Mg4Pt2GaSn in P-6m2, +0.5% uniaxial strain along [1-100] by DFT (r2SCAN) => volume 18.7 Å³ per atom
Zr2Ti3Ge4 in P21/c by PET-MAD-S 1.6 (machine-learned potential) => volume 17.2 Å³ per atom
ordered AgCl0.5I0.5 in P3m1, +1% uniaxial strain along [11-20] by DFT (PBEsol) => volume 29.5 Å³ per atom
ordered Hf0.2Zr0.8N in I4/mmm, +2.25% biaxial strain in the (110) plane by DFT (PBEsol) => volume 12.1 Å³ per atom
rock-salt YP in Fm-3m by MS2 => volume 22.8 Å³ per atom [measured: volume 22.69 Å³/atom (diffraction)]
Y4SeS4 in C2/m by DFT (r2SCAN) => volume 24.4 Å³ per atom
FeSc2Si2 in P4/mbm by PET-OMat-S (machine-learned potential) => volume 16.2 Å³ per atom
Ni3Sb4 in C2/m by DFT (r2SCAN) => volume 18.6 Å³ per atom
In6N5As in P31m, -1.6% uniaxial strain along [11-20] by BEEF-vdW => volume 18.0 Å³ per atom
ordered Mg0.5Zn0.5O in Cm, -0.8% biaxial strain in the (001) plane by PET-OMat-S (machine-learned potential) => volume 12.2 Å³ per atom
C3S8 in P-1, at 1.5 GPa by optPBE-vdW => volume 19.7 Å³ per atom [measured: C3S8 (P-1) at ambient pressure: volume 20.98 Å³/atom (diffraction)]
Ba2TlP2 in Cmc21 by PET-OMat-S (machine-learned potential) => volume 33.6 Å³ per atom